crystal, symmetry, case, functional, remark, result, measured
NaInTe2, I4/mcm, (100) surface, r2SCAN+rVV10, -, valence band maximum below the vacuum level 5.79 eV, -
Mg4ZnSe5, R3m, neutral Se vacancy, HSE06, -, M_tot(with vacancy) − M_tot(pristine) 0.00 μ_B, -
cubic Ni₆Pr₁₂Sb, Im3̄, -, r2SCAN+rVV10, -, bulk modulus B 49 GPa, -
(110)-oriented monoclinic ordered CdSnSb₁.₅As₀.₅ surface, C2, -, r2SCAN, "on the Sb side of (110), nearest to Sb and Sn", r2SCAN E_act for H₂O_ads dissociation 0.97 eV; r2SCAN H₂O(g) dissociative chemisorption barrier 0.43 eV; r2SCAN dissociative adsorption energy of H₂O (adjacent fragments) 0.12 eV; r2SCAN transition-state energy for H₂O dissociation 0.427 eV, -
Y5Ge3, P63/mcm, (10-12) surface, r2SCAN, -, work function φ 3.40 eV, -
hexagonal ZnKSb, P6₃/mmc, -, r2SCAN+rVV10, -, V/N 30.3 A^3/atom, volume 31.24 Å³/atom (diffraction)
hexagonal In₂SeS₂, P6₁, -, HSE06, -, computed band gap 2.49 eV, -
trigonal CoZnB₄C₁₆N₁₆, P3̄m1, -, HSE06, -, computed band gap 4.13 eV, -